Computed values

Crystal & Space group & System & observed & Functional & Remark & Result \\
\hline
Cu$_2$CdGeSeTe$_3$ & Cm & (001) in-plane biaxial strain of +1.5%, no out-of-plane cell relaxation & - & PBEsol & - & lowest Γ-point phonon frequency excluding acoustic modes (imaginary reported as negative) 44.79 1/cm \\
ZnSnCl$_6$ & R-3 & - & - & r2SCAN & - & V/N 23 Å³ per atom \\
Sr4SeTe3 & Cmmm & - & - & PBEsol & - & V/N 34 Å³ per atom \\
KSmSe$_2$ & R-3m & - & - & PBEsol+U & - & density of electronic states g(E) within roughly 0.2 eV on either side of the Fermi level 1.214 states/eV per atom; mean Fermi velocity ⟨v$_F$⟩ 1.375 10⁵ m/s; spin polarization ratio near the Fermi energy 67.50 %; highest spin magnetic moment among all atomic sites 5.330 Bohr magnetons \\
AsN & C2/m & - & - & rev-vdW-DF2 & - & cell parameter a 6.233 Å; cell length b 3.590 Å; ρ 3.120 g/cm^3; mean NN distance 1.800 Å; lattice parameter β (conventional cell) 109.0 deg \\
Li$_3$BrCl$_2$ & Imm2 & - & - & r2SCAN & - & highest Gamma-point phonon wavenumber of the calculated cell 381.3 1/cm \\
La$_2$RuGaSb & P4/mmm & - & - & HSE06 & - & computed energy band gap 0.0 eV \\
YSH & P6$_3$/mmc & +2% (11-20) biaxial strain & - & PBEsol & without LO-TO splitting & highest-frequency Γ mode without LO–TO splitting 1225 1/cm \\
NaAsTe$_2$ & R3m & - & - & r2SCAN & - & hole effective mass (harmonic mean over directions) 0.568 mₑ \\
AlSnS$_2$ & I4/mcm & - & - & revTPSS & - & density of electronic states g(E) within roughly 0.4 eV on either side of the Fermi level 0.303 states/eV per atom \\
MgCd$_7$SSe$_7$ & P3m1 & - & - & r²SCAN+rVV10 & - & computed energy band gap 1.2 eV \\
HgCd$_3$S$_2$Te$_2$ & P3m1 & - & - & r2SCAN & - & V/N 30 Å³ per atom \\
Ta$_2$W$_4$Ti & R-3m & - & - & HSE06 & - & ΔH$_f$ 0.0 eV/atom \\
Sc$_2$HfAlC & P4/mmm & - & - & MACE-MPA-0 (machine-learned potential) & - & bulk modulus K 114 GPa \\
LaGa$_6$Al & P4/mmm & - & - & HSE06 & - & V/N 20 Å³ per atom \\
Cs$_3$KGaI$_5$ & P1 & - & - & r2SCAN & - & aggregate shear-wave velocity V$_S$ 1.060 km/s; Debye temperature from elastic constants 94.12 K \\
w-BAs & - & - & BAs (F-43m): thermal conductivity 1320 W/(m K) (295 K); BAs (zincblende, F-43m): thermal conductivity 1300 W/(m K) (single crystal, 298 K), thermal conductivity 1180 W/(m K) (single crystal, 298 K, isotopically pure 11B, highest of many spots, time-domain thermoreflectance) & PET-OMat-S (machine-learned potential) & - & lattice thermal conductivity at 300 K, averaged over x, y and z 850.8 W/(m K); κ$_L$ perpendicular to c at 300 K 909.7 W/(m K); lattice thermal conductivity parallel to c (300 K) 732.9 W/(m K); κ$_l$,avg (300 K, no isotope scattering) 958.3 W/(m K) \\
Hg$_2$InAlI$_4$ & P1 & +1.5% (001) biaxial strain & - & r2SCAN & - & V/N 41 Å³ per atom \\
La$_2$Ag$_4$ZnIn$_3$ & Amm2 & applied [100]–[010] shear of +6.75% & - & r2SCAN & - & mean NN distance 2.770 Å; shortest center-to-vertex distance in the La coordination polyhedron 3.368 Å; maximum first-shell La–neighbour separation r$_{max}$ 4.241 Å \\
Cs2Sr2BiAs & P4mm & - & - & PET-OMAD-S (machine-learned potential) & - & stiffness matrix element C44 3.57 GPa; ν$_{VRH}$ 0.314; polycrystalline longitudinal sound velocity 2.334 km/s; aggregate shear-wave velocity V$_S$ 1.215 km/s; Debye temperature from elastic constants 114.7 K \\
orthorhombic ZnGeN2 & Pna21 & +2% uniaxial strain along [100], other dimensions held & unstrained ZnGeN2 (Pna21): highest zone-centre phonon 785.9 cm⁻¹ (single crystal, polarized micro-Raman) & PBEsol & without LO-TO splitting & highest-frequency Γ mode without LO–TO splitting 746 1/cm \\
Y$_2$ZrScP$_2$ & Immm & +1.6% (001) biaxial strain & - & r2SCAN & without LO-TO splitting & highest-frequency Γ mode without LO–TO splitting 262 1/cm \\
In$_2$Ga$_2$TiN$_5$ & R3m & using the In$_2$Ga$_2$AlN$_5$ cell parameters & - & PBEsol & - & computed energy band gap 0.0 eV \\
InBr$_2$I & P-1 & P = 2 GPa & - & HSE06+D3(BJ) & without LO-TO splitting & highest-frequency Γ mode without LO–TO splitting 258 1/cm \\